Computed values

## Mo₂Pt₃ (space group #164)
MACE-MPA-0 (machine-learned potential) results
remark: without LO-TO splitting
highest zone-center phonon: 193 cm-1

## ordered Cd₀.₅Hg₀.₅Se₀.₅Te₀.₅ (space group #160), in the MgHgSeTe lattice
DFT (PBEsol) results
remark: without LO-TO splitting
highest zone-center phonon: 169 cm-1

## YSc₂N₃ (space group #139), +0.8% biaxial strain parallel to (001)
rev-vdW-DF2 results
remark: without LO-TO splitting
highest zone-center phonon: 583 cm-1

## PbHfO3 (space group Pm-3m), on the lattice of PbTiO3
PET-MAD-S 1.6 (machine-learned potential) results
remark: without LO-TO splitting
highest zone-center phonon: 784 cm-1

## CdHgZn2S4 (space group P3m1)
DFT (r2SCAN) results
remark: without LO-TO splitting
highest zone-center phonon: 336 cm-1

## Hf₂Nb₃CN₄ (space group #71)
PET-OMAD-S (machine-learned potential) results
remark: without LO-TO splitting
highest zone-center phonon: 678 cm-1

## rock-salt VC (space group #225), pressure: 10 GPa
GFN1-xTB (tight binding) results
remark: without LO-TO splitting
highest zone-center phonon: 473 cm-1

## ordered Sn₀.₁Ge₀.₉ (space group #44)
PET-OMat-S (machine-learned potential) results
remark: without LO-TO splitting
highest zone-center phonon: 270 cm-1

## In₇P₆As (space group #8)
GFN1-xTB (tight binding) results
remark: without LO-TO splitting
highest zone-center phonon: 345 cm-1

## cubic WO₃, ε_[110] = -3%, uniaxial
DFT (PBEsol) results
remark: without LO-TO splitting
highest zone-center phonon: 616 cm-1

## TiTaNi₂Al₄ (space group #25)
EAM (force field) results
remark: doubtful: it relaxed to a cell whose proportions differ from the given one's by over 8%; without LO-TO splitting
highest zone-center phonon: 309 cm-1

## CdS (space group P63mc)
DFT (r2SCAN) results
remark: without LO-TO splitting
highest zone-center phonon: 296 cm-1
measured: CdS (F-43m): highest zone-centre phonon = 246 cm⁻¹ (film, 4.1 nm, 100 K, in situ resonant Raman)

## Cu₂ZnGeTe₄ (space group #121)
DFT (PBEsol) results
remark: without LO-TO splitting
highest zone-center phonon: 221 cm-1

## CaZnHf2O6 (space group P4/mmm)
MACE-MPA-0 (machine-learned potential) results
remark: without LO-TO splitting
highest zone-center phonon: 800 cm-1

## LiC (space group Immm), +4.5% biaxial strain in the (001) plane, other dimensions held
DFT (PBEsol) results
remark: without LO-TO splitting
highest zone-center phonon: 1857 cm-1
measured: unstrained LiC (Immm): highest zone-centre phonon = 1872 cm⁻¹ (powder, Raman at room temperature)

## WSe2, sheet, +2% biaxial strain in its plane
Stillinger-Weber (force field) results
remark: without LO-TO splitting
highest zone-center phonon: 364 cm-1

## ordered Hf₀.₅Zr₀.₅S₀.₅Se₁.₅ (space group #156), +1.5% biaxial strain parallel to (0001)
PET-OMAD-S+D3(BJ) (machine-learned potential) results
remark: without LO-TO splitting
highest zone-center phonon: 317 cm-1

## Si₃H (space group #164)
rev-vdW-DF2 results
remark: without LO-TO splitting
highest zone-center phonon: 2112 cm-1

## HfTa₃Se₈ (space group #121)
MACE-MPA-0 (machine-learned potential) results
remark: without LO-TO splitting
highest zone-center phonon: 213 cm-1

## LiBS₂ (space group #122)
DFT (PBE) results
remark: without LO-TO splitting
highest zone-center phonon: 670 cm-1

## WSeTe, atomically thin sheet
DFT (PBE) results
remark: without LO-TO splitting
highest zone-center phonon: 273 cm-1

## wurtzite InN (space group #186), +2.25% [112̄0]/[0001] shear strain
r2SCAN+D3(BJ) results
remark: without LO-TO splitting
highest zone-center phonon: 581 cm-1
measured: InN (F-43m): highest zone-centre phonon = 457 cm⁻¹ (film, Raman scattering)

## ordered Sc₀.₇₅Al₀.₂₅N (space group #65)
DFT (PBE) results
remark: without LO-TO splitting
highest zone-center phonon: 679 cm-1

## TiSiO₄ (space group #216)
MACE-MPA-0 (machine-learned potential) results
remark: without LO-TO splitting
highest zone-center phonon: 1008 cm-1

## AgVS3 (space group R3c)
DFT (PBEsol) results
remark: without LO-TO splitting
highest zone-center phonon: 419 cm-1

## Pb2SSe (space group P4/mmm), +1% uniaxial strain along [001]
BLYP results
remark: without LO-TO splitting
highest zone-center phonon: 86 cm-1

## Ir₂TlSi₂ (space group #164)
DFT (PBEsol) results
remark: without LO-TO splitting
highest zone-center phonon: 401 cm-1

## EuAgO₂ (space group #166)
SevenNet-l3i5 (machine-learned potential) results
remark: without LO-TO splitting
highest zone-center phonon: 506 cm-1

## PtPdSi (space group #216), in the PtNiSi lattice
DFT (PBE) results
remark: without LO-TO splitting
highest zone-center phonon: 385 cm-1

## rock-salt ZrN (space group Fm-3m), -2.4% uniaxial strain along [001], other dimensions held
DFT (PBE) results
remark: without LO-TO splitting
highest zone-center phonon: 542 cm-1

## Gd₂O₃ (space group #164), in the La₂O₃ lattice
MACE-MPA-0+D3(BJ) (machine-learned potential) results
remark: without LO-TO splitting
highest zone-center phonon: 414 cm-1
measured: unstrained Gd2O3 (Ia-3): highest zone-centre phonon = 569 cm⁻¹ (powder, Raman)

## ScBi₂TiO₆ (space group #146)
SevenNet-l3i5 (machine-learned potential) results
remark: without LO-TO splitting
highest zone-center phonon: 557 cm-1